Calculated properties

With DFT-PBE, we obtain for CsCl-type FeCo a spin polarization near E_F of -61.63 %, a Voigt–Reuss–Hill shear modulus of 92.30 GPa, a polycrystalline Young's modulus (Hill) of 238.6 GPa, an elastic stiffness constant C11 of 265.2 GPa, an elastic stiffness constant C12 of 155.0 GPa and an elastic stiffness constant C44 of 130.4 GPa.
Calculations on orthorhombic MgHf2O5 (Cmcm) with DFT-PBE (remark: doubtful: it includes the strain energy of another functional's geometry) yield a formation energy from the elements of -3.24 eV per atom.
Calculations on monoclinic LiBiV2O7 (C2) with DFT-PBEsol (remark: without LO-TO splitting) yield a highest-frequency Γ mode without LO–TO splitting of 902 cm-1.
Calculations on cubic RuGe (Pm-3m) with PET-OMat-S (machine-learned potential) yield a bulk modulus of 201 GPa.
With DFT-PBEsol, we obtain for orthorhombic Ru3Cu2NiAl6 (Cmmm) a formation energy from the elements of -0.58 eV per atom.
Calculations on trigonal ordered In0.25Ga0.75Se0.75S0.25 (P3m1) (+1.5% [0001] uniaxial strain) with DFT (LDA) yield a V/N of 24.2 Å³/atom.
With DFT-HSE06, we obtain for 2H-WSe2 (P63/mmc) (remark: doubtful: the step to a band edge, which was taken from another method's bands, may not hold here) a calculated band gap of 1.31 eV. In the lab, WSe2 (P63/mmc) shows a band gap of 1.2 eV (n-type).
Calculations on orthorhombic Nb2WCrN4 (Amm2) with DFT-PBEsol yield an electronic DOS in a window of about ±0.2 eV centered on the Fermi energy of 0.385 states/eV per atom, a spin polarization near E_F of 52.38 % and a highest spin moment of any atom of 1.410 μ_B.
With TPSS, we obtain for NbAs (P-6m2) an electronic DOS in a window of about ±0.2 eV centered on the Fermi energy of 0.198 states/eV per atom and a ⟨v_F⟩ of 3.393 10⁵ m/s.
Calculations on trigonal ordered CuCl0.5Br0.5 (P3m1) (+1.6% (0001) biaxial strain) with DFT-PBE yield a lattice strain perpendicular to the (0001) planes of -1.422 %.
Calculations on orthorhombic HgTiO2Cl2 (Pmm2) with DFT (LDA) yield a calculated band gap of 1.74 eV.
With DFT-PBEsol, we obtain for hexagonal Be (P63/mmc) an elastic stiffness constant C33 of 383.8 GPa, an elastic stiffness constant C44 of 169.0 GPa, an isotropic Poisson ratio (VRH) of 0.054, a longitudinal acoustic velocity (polycrystalline average) of 13.23 km s⁻¹, a polycrystalline shear wave velocity of 9.081 km s⁻¹ and a Debye temperature from elastic constants of 1482 K. When it is measured, the C33 is 342 GPa (single crystal), the C44 is 162.5 GPa (hcp, single crystal, 298 K), the Poisson's ratio is 0.033 (single crystal, Hill average of measured single-crystal constants), the longitudinal speed of sound is 12800 m/s (293 K), the transverse speed of sound is 8.88 km/s (polycrystal, 295 K) and the Debye temperature is 1000 K (calorimetric, specific heat).
Calculations on trigonal GdScO3 (P3m1) with DFT-r2SCAN yield a highest spin moment of any atom of 6.742 μ_B.
With GW (G0W0 from PBE), we obtain for tetragonal KMgSb (P4/nmm) (with the lattice vectors of KMgBi) a calculated minimum vertical band gap of 1.750 eV.
With LAK, we obtain for TaAg3 (Pm-3m) (+3% uniaxial strain along [111]) a calculated band gap of 0.00 eV.
Calculations on trigonal ordered NbS1.5Te0.5 (P3m1) with DFT (LDA) (remark: doubtful: it includes the strain energy of another functional's geometry) yield a formation energy from the elements of -1.04 eV per atom.
Calculations on brucite-type H2NiO2 (-0.75% (0001) biaxial strain) with vdW-DF-C09 yield a highest spin moment of any atom of 1.580 μ_B, an E(ε) − E(0) of 0.545 meV atom⁻¹ and a mean in-plane stress σ_∥ (positive = tensile) of -1.586 GPa. Measurements on unstrained H2NiO2 (beta, brucite type, P-3m1) find an ordered moment of 2 μB (powder, for Ni, neutron diffraction).
With DFT-PBEsol, we obtain for trigonal Ga2BSbAs2 (P3m1) an elastic stiffness constant C13 of 33.78 GPa, an elastic stiffness constant C33 of 174.8 GPa, an elastic stiffness constant C44 of 44.63 GPa, an isotropic Poisson ratio (VRH) of 0.226, a hardness (Vickers, empirical estimate) of 7.878 GPa and a longitudinal acoustic velocity (polycrystalline average) of 5.154 km s⁻¹.
Calculations on tetragonal TiMo3Co8 (P-4m2) (+1% (001) biaxial strain) with EAM (force field) yield an E(ε) − E(0) of 1.814 meV atom⁻¹ and a mean in-plane stress σ_∥ (positive = tensile) of 2.177 GPa.
With DFT-PBEsol, we obtain for cubic SrTiO3 (Pm-3m) (on the lattice of BaTiO3) (remark: without LO-TO splitting) a highest-frequency Γ mode without LO–TO splitting of 476 cm-1. Measurements on unstrained SrTiO3 (cubic perovskite, Pm-3m) find a highest zone-centre phonon of 546 cm⁻¹ (earlier experimental reports).
With DFT-PBEsol, we obtain for 4H-SiC (P63mc) (+2.4% uniaxial strain along [1-100]) (remark: without LO-TO splitting) a highest-frequency Γ mode without LO–TO splitting of 899 cm-1. Experiment gives unstrained SiC (3-layer polytype, F-43m) a highest zone-centre phonon of 795 cm⁻¹ (Raman).
Calculations on RbBe2BO3F2 (R32) (on the lattice of KBe2BO3F2) with HSE06@PBE yield a calculated minimum vertical band gap of 8.025 eV. In the lab, unstrained RbBe2BO3F2 (R32) shows an optical gap of 8.18 eV (UV absorption edge).
Calculations on tetragonal LiHg6Cd (P4/mmm) (with the lattice vectors of LiAu6Cd) with AM05 yield an electronic DOS in a window of about ±0.2 eV centered on the Fermi energy of 0.234 states/eV per atom.
With DFT-PBEsol, we obtain for hexagonal BaTiO3 (P63/mmc) (-3% (0001) biaxial strain) a calculated minimum vertical band gap of 1.885 eV. Experiment gives unstrained BaTiO3 (tetragonal, P4mm) a smallest direct gap of 3.05 eV (single crystal, 298 K, from k^2 extrapolation, optical absorption edge).